Formula, Space group, System, observed, Theory, Remark, Computed largest eigenvalue gap in the neighborhood of the Fermi level [eV], Computed highest occupied to lowest unoccupied eigenvalue gap [eV]
Ba3SrS4, Pm-3m, -, -, PBE, -, 2.239, 2.239
ordered WS0.75Se1.25, "Pm, No. 6", "S_W× (site 2 of 4), 24-site supercell", -, PBE, -, 0.343, 0.000
Ge2AsP, -, sheet, -, HSE03, -, 2.020, 2.020
ordered In0.75Ga0.25Se, "P3m1, No. 156", -, -, revPBE+D3(BJ), -, 0.416, 0.416
ordered Sn0.2Si0.8, "Cm, No. 8", "O_i×, 30-site supercell", -, r2SCAN, -, 0.730, 0.730
CdMg3O6Zn2, "Cm, No. 8", -, -, PBE, -, 1.373, 1.373
buetschliite (C2CaK2O6), -, "Ba_K, 1/8 substitution", -, r2SCAN, "doubtful: the moment doesn't fit the electron count, so bands are partly filled on this k-mesh", 4.708, 0.000
Ba2O6SnZr, "P4/mmm, No. 123", -, "BaZr0.5Sn0.5O3 (alloy, Pm-3m): band gap = 4.2 eV (UV-vis diffuse reflectance at room temperature)", r2SCAN, -, 3.021, 3.021
ordered SnS1.5Se0.5, "P3m1, No. 156", -, -, PBEsol+D3(BJ), -, 0.703, 0.703
ordered Ge2.5Si0.5N4, "Pm, No. 6", -, -, PBEsol, -, 2.239, 2.239
Ga2InP3, "P21, No. 4", "V_In×, 24-site supercell", -, vdW-DF-cx, "doubtful: the moment doesn't fit the electron count, so bands are partly filled on this k-mesh", 0.920, 0.000
ordered Zn0.25Cd0.75O, "P-43m, No. 215", "Mg_Zn, 1/4 substitution", "undoped Zn0.25Cd0.75O (alloy, Fm-3m): optical gap = 2.8 eV", r2SCAN, -, 0.333, 0.333
CdMgO3Zn, "Cm, No. 8", "H_i×, biaxial ε∥ = +1% on (11-20), 24 atoms/cell", -, WC, -, 0.749, 0.000
K6MnSe4, "P63mc, No. 186", -, -, PBEsol, -, 1.142, 1.142
SSe, "P2, No. 3", "Sb_S (next to 1 S and 1 Se), 16.7% Sb doping", -, PBE+D3(BJ), -, 0.361, 0.000
In2GaP3, P3m1, "Si substituting for P (site 5 of 6), 4.17% Si", -, HSE06, -, 1.350, 0.000